When ZnO (P63mc) is measured, the volume is 11.90 Å³/atom (293 K, diffraction). Within r2SCAN, rock-salt ZnO in Fm-3m is found to have a V/N of 9.8 Å3/atom.

Within PET-OMat-S (machine-learned potential), barium copper oxide (Ba2CuO3) in Immm is found to have a V/N of 17.6 Å3/atom.

Within PET-OMat-S+D3(BJ) (machine-learned potential), TiSiC2 in P63mc is found to have a V/N of 11.6 Å3/atom.

Within EAM (force field), Pt2Pd3 intermetallic in C2/m is found to have a V/N of 14.7 Å3/atom.

In experiments on ZnSiO3 (C2/c), the volume is 11.05 Å³/atom (diffraction). Within SevenNet-0 (machine-learned potential), ZnSiO3 in C2/m is found to have a V/N of 9.8 Å3/atom.

Within PET-OMat-S (machine-learned potential), Co2Cu intermetallic in I4/mmm is found to have a V/N of 11.2 Å3/atom.

Within PET-MAD-S 1.6 (machine-learned potential), C14 Laves phase YRe2 is found to have a V/N of 18.8 Å3/atom.

Within MACE-MPA-0 (machine-learned potential), CuAl2-type FeGe2 (remark: not the ground state) is found to have a V/N of 14.6 Å3/atom.

ordered Cd0.5Zn0.25Hg0.25S0.25Se0.75 in Pm was studied in PBE, where its V/N equals 27.3 Å3/atom.

magnesium cadmium zinc oxide (Mg3Cd2ZnO6) in C2/m was studied in MACE-MPA-0 (machine-learned potential), where its V/N equals 11.1 Å3/atom.

ordered Hf0.5Ti0.5O2 in P2/c was studied in PBE, where its V/N equals 13.0 Å3/atom.

SrCa2F6 in C2/m was studied in LDA, where its V/N equals 13.4 Å3/atom.